Calculated properties

O3-NaO<sub>2</sub>Sc (No. 166) by hybrid DFT (HSE06) → ε<sub>inf</sub> 3.35, index of refraction (n) 1.83, birefringence 0.213, normal-incidence reflectivity from ε<sub>∞</sub> 0.086, electronic contribution to the polarizability 4.88 Å³ per formula unit
monoclinic BiCaSe<sub>4</sub>Y (No. 10) by hybrid DFT (HSE06) → ε<sub>inf</sub> 7.14, index of refraction (n) 2.67, birefringence 0.469, normal-incidence reflectivity from ε<sub>∞</sub> 0.207, electronic contribution to the polarizability 31.8 Å³ per formula unit
Bi2ScCrO6 (P21/c) by r2SCAN+U and HSE06 → ε<sub>inf</sub> 6.07, ionic dielectric constant ε<sub>ion</sub> 77.2, index of refraction (n) 2.46, birefringence 0.044, normal-incidence reflectivity from ε<sub>∞</sub> 0.179, electronic contribution to the polarizability 18.5 Å³ per formula unit
orthorhombic MgO<sub>6</sub>W<sub>2</sub> (No. 31) by r2SCAN+U and HSE06 → ε<sub>inf</sub> 9.46, ionic dielectric constant ε<sub>ion</sub> 22.5, index of refraction (n) 3.08, birefringence 0.256, normal-incidence reflectivity from ε<sub>∞</sub> 0.259, electronic contribution to the polarizability 18.3 Å³ per formula unit
hexagonal Ba<sub>3</sub>O<sub>9</sub>TiWZn (No. 186) by hybrid DFT (HSE06) → ε<sub>inf</sub> 4.13, index of refraction (n) 2.03, birefringence 0.015, normal-incidence reflectivity from ε<sub>∞</sub> 0.116, electronic contribution to the polarizability 25.3 Å³ per formula unit
tetragonal Cu<sub>2</sub>GeMnS<sub>4</sub> (No. 121) by hybrid DFT (HSE06) → ε<sub>inf</sub> 6.56, index of refraction (n) 2.56, birefringence 0.072, normal-incidence reflectivity from ε<sub>∞</sub> 0.192, electronic contribution to the polarizability 23.5 Å³ per formula unit
monoclinic Ag<sub>5</sub>Ba<sub>2</sub>LaS<sub>6</sub> (No. 12) by DFT (r2SCAN) → ε<sub>inf</sub> 6.40, ionic dielectric constant ε<sub>ion</sub> 7.71, index of refraction (n) 2.53, birefringence 0.069, normal-incidence reflectivity from ε<sub>∞</sub> 0.188, electronic contribution to the polarizability 51.5 Å³ per formula unit
AlFeBi₂O₆ (R3) by hybrid DFT (HSE06) → ε<sub>inf</sub> 5.64, index of refraction (n) 2.38, birefringence 0.080, normal-incidence reflectivity from ε<sub>∞</sub> 0.166, electronic contribution to the polarizability 17.2 Å³ per formula unit
monoclinic Ge<sub>2</sub>HfO<sub>6</sub> (No. 15) by DFT (r2SCAN) → ε<sub>inf</sub> 3.19, ionic dielectric constant ε<sub>ion</sub> 4.97, index of refraction (n) 1.79, birefringence 0.051, normal-incidence reflectivity from ε<sub>∞</sub> 0.080, electronic contribution to the polarizability 12.7 Å³ per formula unit
AlBi₃O₆ (Cmc2₁) by DFT (r2SCAN) (remark: has imaginary modes) → ε<sub>inf</sub> 5.56, index of refraction (n) 2.36, birefringence 0.041, normal-incidence reflectivity from ε<sub>∞</sub> 0.164, electronic contribution to the polarizability 21.5 Å³ per formula unit, highest polar longitudinal optical phonon frequency 796 cm^-1
Lu6Si4O17 (P2/c) by DFT (r2SCAN) → ε<sub>inf</sub> 3.25, ionic dielectric constant ε<sub>ion</sub> 6.48, index of refraction (n) 1.80, birefringence 0.029, normal-incidence reflectivity from ε<sub>∞</sub> 0.082, electronic contribution to the polarizability 35.1 Å³ per formula unit
Pb2Ti4O9F2 (C2/m) by hybrid DFT (HSE06) → ε<sub>inf</sub> 4.97, index of refraction (n) 2.23, birefringence 0.061, normal-incidence reflectivity from ε<sub>∞</sub> 0.145, electronic contribution to the polarizability 28.8 Å³ per formula unit
post-perovskite Fe<sub>2</sub>O<sub>3</sub> (No. 63) by r2SCAN+U and HSE06 → ε<sub>inf</sub> 7.10, ionic dielectric constant ε<sub>ion</sub> 33.5, index of refraction (n) 2.67, birefringence 0.277, normal-incidence reflectivity from ε<sub>∞</sub> 0.206, electronic contribution to the polarizability 7.65 Å³ per formula unit; vs measured: Fe2O3 (haematite, R-3c): size of the birefringence 0.28 (at 589 nm); Fe2O3 (hematite, R-3c): refractive index 3.08 (at 589 nm, mean over optical directions); Fe2O3 (α, R-3c): electronic permittivity 6.7 (along c, 298 K, infrared-active phonon modes)
orthorhombic F<sub>5</sub>GdK<sub>2</sub> (No. 62) by hybrid DFT (HSE06) → ε<sub>inf</sub> 2.08, index of refraction (n) 1.44, birefringence 0.015, normal-incidence reflectivity from ε<sub>∞</sub> 0.033, electronic contribution to the polarizability 8.25 Å³ per formula unit
monoclinic Bi<sub>2</sub>O<sub>7</sub>Te<sub>2</sub> (No. 12) by hybrid DFT (HSE06) → ε<sub>inf</sub> 4.47, index of refraction (n) 2.11, birefringence 0.357, normal-incidence reflectivity from ε<sub>∞</sub> 0.128, electronic contribution to the polarizability 23.7 Å³ per formula unit
rhombohedral Al<sub>2</sub>Se<sub>6</sub>Zn<sub>3</sub> (No. 146) by hybrid DFT (HSE06) → ε<sub>inf</sub> 5.59, index of refraction (n) 2.36, birefringence 0.031, normal-incidence reflectivity from ε<sub>∞</sub> 0.164, electronic contribution to the polarizability 38.0 Å³ per formula unit
calcium-ferrite-type CaCr<sub>2</sub>O<sub>4</sub> by r2SCAN+U and HSE06 → ε<sub>inf</sub> 4.59, ionic dielectric constant ε<sub>ion</sub> 6.34, index of refraction (n) 2.14, birefringence 0.098, normal-incidence reflectivity from ε<sub>∞</sub> 0.132, electronic contribution to the polarizability 9.33 Å³ per formula unit
orthorhombic Al<sub>2</sub>CaS<sub>4</sub> (No. 66) by hybrid DFT (HSE06) → ε<sub>inf</sub> 4.43, index of refraction (n) 2.11, birefringence 0.107, normal-incidence reflectivity from ε<sub>∞</sub> 0.127, electronic contribution to the polarizability 19.6 Å³ per formula unit
tetragonal NiRuSb<sub>2</sub>Ti<sub>2</sub> (No. 122) by DFT (r2SCAN) → ε<sub>inf</sub> 19.7, ionic dielectric constant ε<sub>ion</sub> 9.60, index of refraction (n) 4.44, birefringence 0.020, normal-incidence reflectivity from ε<sub>∞</sub> 0.400, electronic contribution to the polarizability 22.4 Å³ per formula unit
cubic Ag<sub>4</sub>F<sub>7</sub>Rh (No. 216) by hybrid DFT (HSE06) → ε<sub>inf</sub> 2.86, index of refraction (n) 1.69, birefringence 0.000, normal-incidence reflectivity from ε<sub>∞</sub> 0.066, electronic contribution to the polarizability 20.2 Å³ per formula unit
BaMg5Sb4 (P-3m1) by r2SCAN and r2SCAN+rVV10 → ε<sub>inf</sub> 10.0, ionic dielectric constant ε<sub>ion</sub> 11.0, index of refraction (n) 3.16, birefringence 0.113, normal-incidence reflectivity from ε<sub>∞</sub> 0.270, electronic contribution to the polarizability 51.9 Å³ per formula unit
columbite CaNb<sub>2</sub>O<sub>6</sub> by hybrid DFT (HSE06) → ε<sub>inf</sub> 4.12, index of refraction (n) 2.03, birefringence 0.102, normal-incidence reflectivity from ε<sub>∞</sub> 0.116, electronic contribution to the polarizability 13.8 Å³ per formula unit; vs measured: refractive index 2.19 (along c, immersion in S-Se melts)
SrRuO3 (P63mc) by PBEsol+U (remark: has imaginary modes) → ε<sub>inf</sub> 7.62, index of refraction (n) 2.76, birefringence 1.613, normal-incidence reflectivity from ε<sub>∞</sub> 0.219, electronic contribution to the polarizability 11.2 Å³ per formula unit, highest polar longitudinal optical phonon frequency 695 cm^-1
BiCrTiO6 (P42nm) by hybrid DFT (HSE06) → ε<sub>inf</sub> 5.86, index of refraction (n) 2.42, birefringence 0.237, normal-incidence reflectivity from ε<sub>∞</sub> 0.172, electronic contribution to the polarizability 15.1 Å³ per formula unit
jeremejevite (Al<sub>6</sub>B<sub>5</sub>F<sub>3</sub>O<sub>15</sub>) by DFT (r2SCAN) → ε<sub>inf</sub> 2.68, ionic dielectric constant ε<sub>ion</sub> 3.59, index of refraction (n) 1.64, birefringence 0.007, normal-incidence reflectivity from ε<sub>∞</sub> 0.058, electronic contribution to the polarizability 22.2 Å³ per formula unit; vs measured: refractive index 1.64 (jeremejevite, at 589 nm, mean index), size of the birefringence 0.008 (jeremejevite, at 589 nm)
triclinic F<sub>6</sub>FeSn<sub>2</sub> (No. 2) by hybrid DFT (HSE06) → ε<sub>inf</sub> 3.08, index of refraction (n) 1.76, birefringence 0.113, normal-incidence reflectivity from ε<sub>∞</sub> 0.075, electronic contribution to the polarizability 12.8 Å³ per formula unit
Na6MnSe4 (P63mc) by r2SCAN+rVV10 and HSE06 → ε<sub>inf</sub> 3.97, ionic dielectric constant ε<sub>ion</sub> 4.11, index of refraction (n) 1.99, birefringence 0.030, normal-incidence reflectivity from ε<sub>∞</sub> 0.110, electronic contribution to the polarizability 31.8 Å³ per formula unit
orthorhombic Au<sub>4</sub>CdK<sub>2</sub>S<sub>4</sub> (No. 72) by hybrid DFT (HSE06) → ε<sub>inf</sub> 5.03, index of refraction (n) 2.24, birefringence 0.261, normal-incidence reflectivity from ε<sub>∞</sub> 0.147, electronic contribution to the polarizability 37.7 Å³ per formula unit
orthorhombic In<sub>2</sub>Se<sub>2</sub>SrTe<sub>2</sub> (No. 66) by hybrid DFT (HSE06) → ε<sub>inf</sub> 6.76, index of refraction (n) 2.60, birefringence 0.522, normal-incidence reflectivity from ε<sub>∞</sub> 0.198, electronic contribution to the polarizability 35.9 Å³ per formula unit
rhombohedral NdRbS<sub>2</sub> (No. 166) by hybrid DFT (HSE06) → ε<sub>inf</sub> 4.38, index of refraction (n) 2.09, birefringence 0.222, normal-incidence reflectivity from ε<sub>∞</sub> 0.125, electronic contribution to the polarizability 14.7 Å³ per formula unit
trigonal Cd<sub>5</sub>SSe<sub>4</sub> (No. 156) by hybrid DFT (HSE06) → ε<sub>inf</sub> 5.80, index of refraction (n) 2.41, birefringence 0.010, normal-incidence reflectivity from ε<sub>∞</sub> 0.171, electronic contribution to the polarizability 40.7 Å³ per formula unit
sarcopside-type Ni<sub>3</sub>O<sub>8</sub>P<sub>2</sub> (No. 14) by hybrid DFT (HSE06) → ε<sub>inf</sub> 3.16, index of refraction (n) 1.78, birefringence 0.090, normal-incidence reflectivity from ε<sub>∞</sub> 0.078, electronic contribution to the polarizability 13.9 Å³ per formula unit